Within DFT-HSE06, AlB2-type MnB$_2$ (+2.25% shear strain between [0001] and [11-20]) is found to have a calculated bandgap energy of 0.0 eV. In the lab, unstrained MnB2 (P6/mmm) shows a band gap of 0 eV (a metal, no gap).
Within MACE-MPA-0+D3(BJ) (machine-learned potential), SnZnO$_3$ (space group Amm2) is found to have a formation energy from the elements of -1.5 eV atom⁻¹.
ZnZr (space group P4/mmm) was studied in DFT-r2SCAN, where its volume equals 18 Å³/atom. Measurements on ZnZr (Pm-3m) find a volume of 18.56 Å³/atom (diffraction).
Within r2SCAN+D3(BJ), Sb2Se2Te (space group R3m) (+1.2% uniaxial strain along [1-100]) is found to have a unit cell dimension a of 4.147 Å, a c of 29.39 Å, a crystallographic density D$_x$ of 6.067 g cm⁻³, a nearest-neighbor distance averaged over all atoms of 2.901 Å, a smallest first-neighbour distance of tellurium of 2.961 Å and a distance from Te to its farthest first-shell neighbor of 2.961 Å. In the lab, unstrained Sb2Se2Te (R3m) shows a = 4.112, c = 29.495 Å (diffraction).
Within TM, Zr$_2$Se (space group P6$_3$/mmc) (+0.5% biaxial strain in the (11-20) plane) is found to have a volume of 22 Å³/atom. As measured, unstrained Zr2Se (Pnnm) has a volume of 19.91 Å³/atom (diffraction).
Cd$_2$CaSr (space group Amm2) was studied in SCAN, where its mean density of states in a window of roughly ±0.2 eV centred on E$_F$ equals 0.831 states/eV per atom and its mean Fermi speed equals 4.479 10⁵ m/s.
Within DFT-r2SCAN, TiSi$_2$C$_3$ (space group P3m1) (-1% uniaxial strain along [0001]) is found to have a volume of 11 Å³/atom.
Within HISS+SOC, Al$_4$GaN$_2$P$_3$ (space group I-4m2) is found to have an average electron effective mass of 0.22 m_0.
Within DFT-HSE06, CdSrOTe (space group P6$_3$mc) is found to have an average electron effective mass of 0.22 m_0.
In$_4$TlI$_4$Br (space group Immm) was studied in DFT-r2SCAN (remark: doubtful), where its average electron effective mass equals 0.29 m_0.
Within DSH, rhombohedral KNbO3 (space group R3m) (+1.5% uniaxial strain along [1-100], other dimensions held) is found to have a calculated bandgap energy of 4.7 eV.
GaFe$_6$Ge (space group P4/mmm) was studied in DFT-r2SCAN, where its volume equals 12 Å³/atom.
Within CHGNet 0.3.0 (machine-learned potential), HgIn4Sb4S (space group R3m) (+2% uniaxial strain along [1-100], other dimensions held) is found to have a ΔE vs. the undeformed cell of 1.593 meV per atom and a uniaxial stress σ (positive in tension) of 0.748 GPa.
Al$_2$GaBP$_4$ (space group R3m) (-1.2% biaxial strain in the (0001) plane) was studied in DFT-r2SCAN, where its volume equals 18 Å³/atom.
Within PET-MAD-S 1.6 (machine-learned potential), tetragonal ZrO$_2$ is found to have a volume of 11 Å³/atom. Experimentally, it has a volume of 11.13 Å³/atom (diffraction).
Within BLYP, Ti7Al (space group P4/mmm) (remark: doubtful: the average over energy may be far from the value at the Fermi level itself, and can even change the other way) is found to have a mean density of states in a window of roughly ±0.2 eV centred on E$_F$ of 1.356 states/eV per atom.
Mo$_3$TaCN$_3$ (space group P3m1) was studied in DFT-PBEsol, where its formation energy from the elements equals -0.3 eV atom⁻¹.
Within DFT-PBEsol, BaYSe2F (space group P4/mmm) is found to have a frequency of the lowest Γ-point optical mode (negative values denote imaginary frequencies) of 40.92 cm-1, a mean high-frequency relative permittivity of 5.818, a mean long-wavelength refractive index of 2.412 and a double refraction (n$_e$ − n$_o$) of -0.390.
In$_4$Pt$_7$Pd (space group P-1) was studied in DFT-PBEsol, where its formation energy from the elements equals -0.4 eV atom⁻¹.
Within DFT (LDA), Cu2CdPbS2Se2 (space group No. 5) (+2.4% shear, axes [010] and [100]) is found to have a mean density of states in a window of roughly ±0.2 eV centred on E$_F$ of 0.275 states/eV per atom.
Within PET-OMat-S (machine-learned potential), AgTi2As3 (space group P-4m2) is found to have an incompressibility of 105 GPa.
Within PET-OMat-S (machine-learned potential), ZnIn$_2$Hf (space group I-4m2) is found to have an incompressibility of 79 GPa.
Within DFT-HSE06, BiCu$_3$Mg$_2$ (space group R-3m) is found to have a volume of 19 Å³/atom.
Within DFT-PBEsol, Mo$_2$W$_2$Ge$_3$Si$_5$ (space group P4mm) is found to have a frequency of the lowest Γ-point optical mode (negative values denote imaginary frequencies) of 140.6 cm-1, a phonon-limited basal-plane resistivity at 300 K of 24.12 μΩ-cm, a c-axis electron-phonon resistivity at 300 K of 13.78 μΩ-cm, an EPC constant λ of 0.117 and an electron MFP at 300 K of 27.03 nm.
CdCa$_2$SeO$_6$ (space group R-3) was studied in DFT (LDA), where its volume equals 12 Å³/atom.
Within HISS, Ru$_3$V (space group Pm-3m) is found to have a calculated bandgap energy of 0.0 eV.
Within PET-OMAD-S (machine-learned potential), HfPt2Au (space group I4/mmm) is found to have a highest phonon frequency at q = 0 for the cell used in the calculation of 164.9 cm-1.
Within HSEsol, NiSbTe (space group Pmn2$_1$) is found to have a calculated bandgap energy of 0.0 eV.
Within DFT-PBEsol, AlAgO$_2$ (space group P6$_3$/mmc) (remark: without LO-TO splitting) is found to have a top zone-centre optical mode of 782 cm-1. In experiments on AlAgO2 (3-layer polytype, R-3m), the highest zone-centre phonon is 711 cm⁻¹ (powder, Raman).
GeO2 (space group Pa-3) was studied in DFT (LDA), where its volume equals 8 Å³/atom. Experimentally, GeO2 (P42/mnm) has a volume of 9.21 Å³/atom (diffraction).
Within BLYP, InCu$_4$Ca (space group F-43m) (+1.5% uniaxial strain along [001]) (remark: without LO-TO splitting) is found to have a top zone-centre optical mode of 220 cm-1.
ZrLi$_2$O$_3$ (space group C2/c) was studied in PET-OMAD-S (machine-learned potential), where its volume equals 12 Å³/atom.